{"formula": "FeNi2", "sg": "Cmmm", "case": "+1.5% biaxial strain in the (100) plane", "xc": "revTPSS", "net spin moment [μB per atom]": 1.38, "observed": "unstrained FeNi2 (alloy, Fm-3m): saturation moment per atom 1.444 μB (2 K, SQUID)"}
{"formula": "zinc-blende FeN", "sg": "F-43m, no. 216", "case": "-0.8% uniaxial strain along [110]", "xc": "PET-OMat-S (machine-learned potential)", "lowest zone-center optical phonon frequency (negative if imaginary) [cm-1]": 607.9}
{"formula": "orthorhombic cadmium zinc hydride (CdZnH4)", "sg": "Cmmm, no. 65", "xc": "DFT (LDA)", "remark": "doubtful: the gap is so narrow that the bands may be crossed or inverted", "calculated lowest direct bandgap [eV]": 1.187}
{"formula": "Cd6Se5Te", "sg": "R3", "case": "+2% uniaxial strain along [0001]", "xc": "DFT-PBEsol", "directionally averaged hole effective mass (harmonic mean) [m_0]": 0.144, "strain-induced change in total energy [meV per atom]": 2.034, "longitudinal stress in uniaxial tension (+) or compression (−) [GPa]": 1.203}
{"formula": "L10 AuAg", "sg": "P4/mmm", "case": "-3% uniaxial strain along [100]", "xc": "SCAN", "density of electronic states g(E) within roughly 0.2 eV on either side of the Fermi level [states/eV per atom]": 0.263, "mean magnitude of the group velocity on the Fermi surface [10⁵ m/s]": 13.21}
{"formula": "tetragonal C1 Ge5", "sg": "I-4m2, no. 119", "xc": "DFT-PBE", "calculated band gap [eV]": 0.00}
{"formula": "cubic lead titanium oxide (PbTiO3)", "sg": "Pm-3m, no. 221", "case": "on the lattice of PbHfO3", "xc": "DFT-HSE06", "calculated band gap [eV]": 2.82}
{"formula": "rhombohedral lead germanide (PbGe3)", "sg": "R3m, no. 160", "xc": "DFT-PBE", "calculated band gap [eV]": 0.00}